Calculations on LaFBrI (space group R3m, No. 160) with PET-MAD-S 1.6+D3(BJ) (machine-learned potential) yield a V/N of 28.9 Å³/atom. Calculations on La$_2$LuO$_3$ (space group P-3m1, No. 164) with MACE-MPA-0 (machine-learned potential) yield a V/N of 15.6 Å³/atom. Calculations on Na4Mg2Zn2SbAs3 (space group Fmm2) with r2SCAN meta-GGA yield a V/N of 22.8 Å³/atom. Calculations on Al2Ga2TeSSe4 (space group Pm) with PET-MAD-S 1.6+D3(BJ) (machine-learned potential) yield a V/N of 23.3 Å³/atom. With BEEF-vdW, we obtain for NiAu$_2$Zn (space group I-4m2, No. 119) a V/N of 15.7 Å³/atom. Calculations on Pd$_3$SeS$_5$ (space group R3, No. 146) with HSE06+D3(BJ) yield a V/N of 16.5 Å³/atom. Calculations on YNi$_2$P$_2$ (space group P-3m1, No. 164) with r2SCAN meta-GGA yield a V/N of 15.6 Å³/atom. Calculations on Mg$_2$ZnCdTe$_4$ (space group Pm, No. 6) (biaxial ε$_∥$ = +1.2%, (001) plane) with AM05 yield a V/N of 33.7 Å³/atom. Calculations on Sc$_3$AuIn$_2$ (space group P4/mmm, No. 123) with PET-OMat-S (machine-learned potential) yield a V/N of 21.8 Å³/atom. Calculations on η-manganese(II) nitride (-2.4% [001] uniaxial strain) with r2SCAN+rVV10 yield a V/N of 10.3 Å³/atom. With MACE-MPA-0 (machine-learned potential), we obtain for AgInGeO$_4$ (space group I-4, No. 82) a V/N of 17.4 Å³/atom. With optPBE-vdW, we obtain for orthorhombic SiS2 (space group Ibam) (-1.5% uniaxial strain along [100]) a V/N of 25.4 Å³/atom. As measured, unstrained SiS2 (Ibam) has a volume of 24.96 Å³/atom (diffraction). Calculations on Al4P3As (space group I-42m) with DFT-LDA yield a V/N of 20.6 Å³/atom. With DFT (PBEsol), we obtain for Cd$_4$HgS$_5$ (space group R3m, No. 160) (pressure: 8 GPa) a V/N of 22.4 Å³/atom. Calculations on RhAlCl$_6$ (space group C2, No. 5) with DFT-LDA yield a V/N of 20.5 Å³/atom. Calculations on Rb$_2$NaCaF$_6$ (space group Fm-3m, No. 225) with HSE06 hybrid DFT yield a V/N of 17.9 Å³/atom.